Simulation summary

CoOPdSe (R3m), ε_[0001] = +0.75%, uniaxial by CHGNet 0.3.0 (machine-learned potential) -> energy relative to the unstrained cell 0.127 meV/atom, uniaxial stress, positive in tension 0.332 GPa
AgCuAs2Te2 (Pmn21) by PBE+D3(BJ) (remark: doubtful: it includes the strain energy of another functional's geometry) -> energy of formation 0.1 eV/atom
Co3Pt3Fe2 (R3m) by r2SCAN (remark: doubtful: it includes the strain energy of another functional's geometry) -> energy of formation 0.0 eV/atom
Ni6MgAlC2 (nickel magnesium aluminum carbide) (P4/mmm), biaxially strained by +1.5% in the (001) plane by PBE -> strain normal to the (001) plane -0.962 %
Sn5MgO6 (P4mm), +0.8% biaxial strain in the (001) plane by r²SCAN+D3(BJ) -> hole mass (harmonic mean over directions) 1.426 m_e, energy relative to the unstrained cell 1.155 meV/atom, mean in-plane stress, positive in tension 1.508 GPa
ordered YSc0.5In0.5N2 (P2/m), biaxially strained by -2.4% in the (001) plane by PET-OMat-S (machine-learned potential) -> volume 13 Å³/atom
orthorhombic Se2Si by MACE-MPA-0+D3(BJ) (machine-learned potential) -> volume 29 Å³/atom; vs experiment: volume = 28.28 Å³/atom (diffraction)
Co-Ag compound CoAg (P-6m2), ε_[11-20] = -3.6%, uniaxial by LDA -> density of states within about 0.2 eV of the Fermi level 1.310 states/eV per atom, mean Fermi velocity 2.637 10⁵ m/s, spin polarisation near the Fermi level -75.98 %, largest spin moment on one atom 1.614 μB, energy relative to the unstrained cell 11.46 meV/atom, uniaxial stress, positive in tension -8.473 GPa